When half-Heusler YPdBi is calculated with r²SCAN, the volume is 24.9 Å³ per atom. We ran r²SCAN on orthorhombic B1 N1 Zr4 (Imma) and found that its volume is 17.6 Å³ per atom. When orthorhombic In3 Mg2 Zr1 (Cmmm) is calculated with r²SCAN, the volume is 21.7 Å³ per atom. When cubic perovskite BaMoO$_3$ (Pm$\bar{3}$m) is calculated with r²SCAN, the volume is 13.3 Å³ per atom. When orthorhombic N4 Si1 Sn1 Zn2 (Pmn2$_1$) is calculated with r²SCAN, the volume is 11.7 Å³ per atom. We ran r²SCAN on quartz-type AlAsO$_4$ and found that its volume is 13.8 Å³ per atom. Experiment gives AlAsO4 (P3121) a volume of 13.68 Å³/atom (diffraction). When rocksalt TiN is calculated with r²SCAN, the volume is 9.5 Å³ per atom. In experiments on it, the volume is 9.51 Å³/atom (diffraction). We ran r²SCAN+rVV10 on monoclinic Ca2 F2 O2 (C2/m) and found that its volume is 12.9 Å³ per atom. We ran r²SCAN+rVV10 on triclinic B1 La1 N2 (P$\bar{1}$) and found that its volume is 12.6 Å³ per atom. Measurements on it find a volume of 12.64 Å³/atom (diffraction). We ran r²SCAN on orthorhombic Ag2 Ba1 In5 (Immm) and found that its volume is 26.0 Å³ per atom. When Sn3Ge (P-4m2) is calculated with r²SCAN, the volume is 32.0 Å³ per atom. When hexagonal ordered W$_{0.25}$Mo$_{0.75}$Se$_2$ (P$\bar{6}$m2) is calculated with r²SCAN+D4, the volume is 21.1 Å³ per atom.